First-principles data

We ran r2SCAN on Ba3MoOSe4 (space group P-1) and found that its largest atomic moment is 1.38 μB, its magnetisation is 0.00 T and its lead of parallel spins over the best other order is -29 meV per magnetic atom.
We ran r2SCAN on Mn7C (space group Cmmm) (remark: the magnetic order is undecided) and found that its largest atomic moment is 4.36 μB, its magnetisation is 0.00 T and its size of the spin polarisation at Fermi level is 0.00 %.
When Fe3CoB3 (space group I41/amd) is calculated with r2SCAN (remark: the magnetic order is undecided), the largest atomic moment is 2.83 μB, the magnetisation is 1.39 T, the size of the spin polarisation at Fermi level is 20 % and the lead of parallel spins over the best other order is 0.0 meV per magnetic atom.
When cubic PbVO3 (space group Pm-3m) is calculated with r2SCAN, the largest atomic moment is 0.87 μB, the magnetisation is 0.20 T, the size of the spin polarisation at Fermi level is 100 % and the lead of parallel spins over the best other order is 13 meV per magnetic atom.
We ran r2SCAN on Mn6PtSi (space group P-6m2) and found that its largest atomic moment is 3.84 μB, its magnetisation is 0.80 T, its size of the spin polarisation at Fermi level is 0.00 % and its lead of parallel spins over the best other order is -113 meV per magnetic atom.
We ran r2SCAN+U on Cu2MoO5 (space group C2/m) and found that its largest atomic moment is 0.61 μB, its magnetisation is 0.00 T and its lead of parallel spins over the best other order is -28 meV per magnetic atom.
When Li2Mn3Al3B16 (space group P6/mmm) is calculated with r2SCAN, the largest atomic moment is 3.19 μB, the magnetisation is 0.00 T, the size of the spin polarisation at Fermi level is 0.00 % and the lead of parallel spins over the best other order is -40 meV per magnetic atom.
When Ti2Co12P7 (space group P-6) is calculated with r2SCAN, the largest atomic moment is 1.22 μB, the magnetisation is 0.37 T, the size of the spin polarisation at Fermi level is 35 % and the lead of parallel spins over the best other order is 72 meV per magnetic atom.
We ran r2SCAN on Ti3MoN5 (space group C2/m) (remark: the magnetic order is undecided) and found that its largest atomic moment is 0.13 μB, its magnetisation is 0.02 T and its size of the spin polarisation at Fermi level is 0.00 %.
When ZrTiVO6 (space group P2/c) is calculated with r2SCAN+U (remark: the magnetic order is undecided), the largest atomic moment is 0.80 μB, the magnetisation is 0.12 T and the lead of parallel spins over the best other order is 0.0 meV per magnetic atom.
When CrSe (phase not stated) is measured, the ordered moment is 2.9 μB (for Cr, in the basal plane, only the component perpendicular to c; non-collinear umbrella structure, total moment is larger, neutron diffraction). We ran r2SCAN on CrSe (space group I4/mmm) and found that its largest atomic moment is 3.13 μB, its magnetisation is 0.00 T and its lead of parallel spins over the best other order is -484 meV per magnetic atom.
When Ti2V9O12 (space group C2) is calculated with r2SCAN+U (remark: the magnetic order is undecided), the largest atomic moment is 2.17 μB, the magnetisation is 0.00 T and the lead of parallel spins over the best other order is -201 meV per magnetic atom.
When Pd3Ge2O5 (space group P321) is calculated with r2SCAN, the largest atomic moment is 0.27 μB, the magnetisation is 0.00 T and the size of the spin polarisation at Fermi level is 0.00 %.
We ran r2SCAN on ZrTiZn4 (space group F-43m) and found that its largest atomic moment is 1.36 μB, its magnetisation is 0.31 T, its size of the spin polarisation at Fermi level is 21 % and its lead of parallel spins over the best other order is 48 meV per magnetic atom.
When NbVSe4 (space group P63/mmc) is calculated with r2SCAN+rVV10, the largest atomic moment is 1.23 μB, the magnetisation is 0.00 T, the size of the spin polarisation at Fermi level is 0.00 % and the lead of parallel spins over the best other order is -11 meV per magnetic atom.
We ran r2SCAN on LaFeN2 (space group P3121) and found that its largest atomic moment is 2.92 μB, its magnetisation is 0.00 T and its lead of parallel spins over the best other order is -716.2 meV per magnetic atom.
When Ni2ScNbO6 (space group P-1) is calculated with r2SCAN+U, the largest atomic moment is 1.67 μB, the magnetisation is 0.00 T and the lead of parallel spins over the best other order is -83 meV per magnetic atom.
Experiment gives CoS2 (Pa-3) a saturation moment per atom of 0.28 μB (ground state). Experiment gives CoS2 (phase not stated) an ordered moment of 0.92 μB (single crystal, for Co, 1.8 K, polarized neutron scattering). We ran r2SCAN on CoS2 (space group P63/mmc) and found that its largest atomic moment is 1.09 μB, its magnetisation is 0.25 T, its size of the spin polarisation at Fermi level is 100 % and its lead of parallel spins over the best other order is 90 meV per magnetic atom.
When MgCo3Zn2 (space group P4/mmm) is calculated with r2SCAN (remark: the magnetic order is undecided), the largest atomic moment is 2.20 μB, the magnetisation is 0.00 T, the size of the spin polarisation at Fermi level is 0.00 % and the lead of parallel spins over the best other order is -1 meV per magnetic atom.
We ran r2SCAN on LiCa2NiN2 (space group P42/mnm) and found that its largest atomic moment is 0.73 μB, its magnetisation is 0.13 T and its lead of parallel spins over the best other order is 2 meV per magnetic atom.
When NaNiVF7 (space group Imma) is calculated with r2SCAN+U, the largest atomic moment is 1.74 μB, the magnetisation is 0.08 T and the lead of parallel spins over the best other order is -9.5 meV per magnetic atom.
We ran r2SCAN on HfTiCrMn3 (space group P63mc) and found that its largest atomic moment is 2.71 μB, its magnetisation is 0.48 T and its size of the spin polarisation at Fermi level is 0.00 %.
We ran r2SCAN on Ba2CuTaTe5 (space group C2/m) (remark: the magnetic order is undecided) and found that its largest atomic moment is 0.11 μB, its magnetisation is 0.00 T, its size of the spin polarisation at Fermi level is 5 % and its lead of parallel spins over the best other order is 0.0 meV per magnetic atom.
When MnAl2Sn (space group P4/nmm) is calculated with r2SCAN, the largest atomic moment is 3.14 μB, the magnetisation is 0.00 T, the size of the spin polarisation at Fermi level is 0.00 % and the lead of parallel spins over the best other order is -66 meV per magnetic atom.
When CuFeCrO3 (space group P21/m) is calculated with r2SCAN+U (remark: the magnetic order is undecided), the largest atomic moment is 3.41 μB, the magnetisation is 0.27 T and the lead of parallel spins over the best other order is -24 meV per magnetic atom.
We ran r2SCAN on TaFe3Ir4Sb4 (space group P-43m) and found that its largest atomic moment is 3.46 μB, its magnetisation is 0.00 T, its size of the spin polarisation at Fermi level is 0.00 % and its lead of parallel spins over the best other order is -13 meV per magnetic atom.
We ran r2SCAN+U on MnFe2IrO6 (space group R32) and found that its largest atomic moment is 3.89 μB, its magnetisation is 0.00 T and its size of the spin polarisation at Fermi level is 0.00 %.
When NdMnAsO (P4/nmm) is measured, the ordered moment is 3.54 μB (tetragonal ZrCuSiAs type, for Mn, 2 K, neutron powder diffraction). When NdMnAsO (space group P4/nmm) is calculated with r2SCAN (remark: 4f moments left out), the largest atomic moment is 3.87 μB and the magnetisation is 0.00 T.
We ran r2SCAN on MnScN2 (space group P4/nmm) and found that its largest atomic moment is 3.40 μB, its magnetisation is 0.00 T, its size of the spin polarisation at Fermi level is 0.00 % and its lead of parallel spins over the best other order is -114 meV per magnetic atom.
When Cs3Mn3GaAsF9 (space group C222) is calculated with r2SCAN, the largest atomic moment is 4.27 μB, the magnetisation is 0.00 T and the lead of parallel spins over the best other order is -29.1 meV per magnetic atom.
We ran r2SCAN on SrMo2O6 (space group P21/m) (remark: the magnetic order is undecided) and found that its largest atomic moment is 0.56 μB, its magnetisation is 0.08 T, its size of the spin polarisation at Fermi level is 49 % and its lead of parallel spins over the best other order is 1 meV per magnetic atom.
We ran r2SCAN+U+rVV10 on Cu2TiO4 (space group P-1) and found that its largest atomic moment is 0.69 μB, its magnetisation is 0.00 T and its lead of parallel spins over the best other order is -18 meV per magnetic atom.